According to PBE, rutile TiO2(110) (space group P42/mnm) (film thickness 9.7 Å) has an electron affinity of 6.03 eV. Measurements on TiO2 (rutile, P42/mnm) find an electron affinity of 3.9 eV (approximate).
According to AM05, the (10-10) surface of HfTi2N3 (space group P-3m1) (7.9 Å film) (remark: doubtful: it includes the strain energy of another functional's geometry) has a surface energy σ of 2.95 J/m^2.
At the PBE+rVV10L+U level, Na6MnCl8 (space group Fm-3m) shows a largest local magnetic moment (spin contribution) of 4.616 Bohr magnetons.
At the PBE level, neutral H at an interstitial site in zinc blende GaP (periodic cell with 32 atoms) shows a net spin magnetization integrated over the cell of 0.925 Bohr magnetons and a largest local magnetic moment (spin contribution) of 0.140 Bohr magnetons.
At the PBEsol level, palladosilicide (Pd2Si) shows a heat of formation of -0.74 eV atom⁻¹. In the lab, it shows a formation enthalpy of -240 kJ/mol (298 K).
According to r²SCAN, CdBiS2Br (space group C2/m) has a cell parameter a of 13.08 Å, a b-axis lattice constant of 4.031 Å, a lattice parameter c of 9.655 Å, a theoretical density of 6.076 g cm⁻³, a nearest-neighbor distance averaged over all atoms of 2.650 Å and a conventional-cell β of 91.53 °. Measurements on CdBiS2Br (C2/m) find a = 12.977 Å (293.15 K, X-ray diffraction, on the paper's own axes).
At the PBEsol level, CoPt (space group Pmma) shows a heat of formation of -0.06 eV atom⁻¹. When CoPt (P4/mmm) is measured, the formation enthalpy is -25 kJ/mol, or -0.13 eV/atom (thermochemical compilation).
At the PBE level, RuIr3 (space group Pm-3m) shows a theoretical density of 19.66 g cm⁻³, a nearest-neighbor distance averaged over all atoms of 2.725 Å, a cell parameter a of 3.854 Å, a mean bond length at the Ir site for 12-fold coordination of 2.725 Å and a mean bond length at the Ru site for 12-fold coordination of 2.725 Å.
According to PBE, Ga (space group Fm-3m) has an electronic density of states near the Fermi level (within about 0.4 eV) of 0.405 states/eV per atom.
According to PET-OMat-S (machine-learned potential), ordered SnSe0.5S0.5 (space group P4/mmm) (remark: doubtful: the cell and its end members may not have kept one structure) has an alloy formation enthalpy from the Fm-3m parent compounds SnSe and SnS of 14.27 meV per atom.
At the PET-MAD-S 1.6 (machine-learned potential) level, the (101) surface of LaRu2P2 (space group I4/mmm) (3.8 Å film) shows a surface energy σ of 1.68 J/m^2.
At the LDA level, zinc blende CdS(110) (space group F-43m) (film thickness 18.5 Å) shows an ionization potential (IP) of 6.05 eV. Measurements on CdS (phase not stated) find an ionisation energy of 6.7 eV (single crystal, (110) face, 1x1 surface).
At the PBEsol level, a neutral Hf vacancy in BaHfAl4 (space group R3m) (under +1% of biaxial strain in the (111) plane, 24-atom cell) shows an electronic density of states near the Fermi level (within about 0.4 eV) of 0.626 states/eV per atom.
At the PBE level, CoNiSi4(101) (space group P4/mmm) (film thickness 9.3 Å) shows a surface energy σ of 1.25 J/m^2.
At the PBEsol level, CaCrF4 (space group I4/mcm) shows a computed width of the largest electronic gap close to EF of 1.658 eV and a computed highest occupied to lowest unoccupied eigenvalue gap of 1.658 eV.
At the SevenNet-l3i5 (machine-learned potential) level, Na2ZnGeO4 (space group C2/m) shows a bulk elastic modulus of 109 GPa.
According to PET-OMAD-S (machine-learned potential), TiTa2Al9 (space group C2/m) has an isotropic shear modulus μ (Hill approximation) of 85.89 GPa, a VRH-averaged elastic modulus E of 206.5 GPa, a highest Γ-point phonon frequency of the simulation cell of 345.3 cm-1, a ν_VRH of 0.202, a polycrystalline longitudinal elastic wave velocity vl of 6.297 km/s and a transverse elastic wave velocity in the polycrystal of 3.848 km/s.
At the Tersoff (force field) level, SiC(11-20) (space group R3m) (film thickness 7.7 Å) shows a surface energy σ of 2.32 J/m^2. Measurements on SiC (phase not stated) find a mean surface energy of 2.8 J/m² (ceramic).
According to WC, TiSi(100) (space group Cmmm) (film thickness 7.3 Å) has an electron work function of 3.69 eV.
According to PBEsol, Mo-site Ga in TaMoS2Te2 (space group P-6m2) (1 out of 4) has an electronic density of states near the Fermi level (within about 0.4 eV) of 0.708 states/eV per atom.
At the PBE level, the (100) surface of Li2AgF6 (space group P42/mnm) (4.7 Å film) (remark: doubtful: it includes the strain energy of another functional's geometry) shows a surface energy σ of 0.38 J/m^2.
At the PBE+D3 level, Sn2Cu5Te7 (space group C2) shows an electronic density of states near the Fermi level (within about 0.4 eV) of 0.291 states/eV per atom.
At the PBEsol level, the (110) surface of BeZnO2 (space group I-42d) (9.0 Å film) shows a surface energy σ of 1.25 J/m^2.
At the rev-vdW-DF2 level, an ultrathin sheet of alpha-MoO3 (space group Pnma) (2L) shows an energy of cleavage of 0.28 J/m^2.
According to PBEsol, InAl6(100) (space group C2/m) (film thickness 14.2 Å) has an electronic density of states near the Fermi level (within about 0.2 eV) of 0.441 states/eV per atom.
At the r²SCAN level, Bi5Sb3 (space group R3m) shows a cell parameter a of 8.943 Å and a lattice parameter c of 12.12 Å.
At the PBEsol level, ZrSiC2 (space group R3m) (remark: without LO-TO splitting) shows a highest-frequency Γ mode without LO–TO splitting of 764 cm-1.
At the PBE level, Cd substituting for Mg in MgIn3 (space group Pm-3m) (1 in 8) shows a ΔE_sub of 0.27 eV.
According to PBEsol, the (11-20) surface of Cd2SSe (space group R3m) (6.3 Å film) has a nearest-neighbor distance averaged over all atoms of 2.507 Å, a film thickness (nucleus to nucleus) of 4.679 Å and a shortest interatomic contact of 2.454 Å.
According to r²SCAN, Zr3N4 (space group I-43d) has a V/N of 15.9 A^3/atom.
At the TPSS level, a neutral Bi-on-Se antisite defect (site 6 of 6) in a sheet of Bi3SbSe6 (periodic cell with 20 atoms) shows a computed width of the largest electronic gap close to EF of 0.525 eV and a computed highest occupied to lowest unoccupied eigenvalue gap of 0.000 eV.
According to HSE06@PBE, S-site Se (site 4 of 4) in ordered W0.25Mo0.75S2 (space group Pmm2) (1 out of 16) has a computed width of the largest electronic gap close to EF of 1.339 eV and a computed highest occupied to lowest unoccupied eigenvalue gap of 1.339 eV.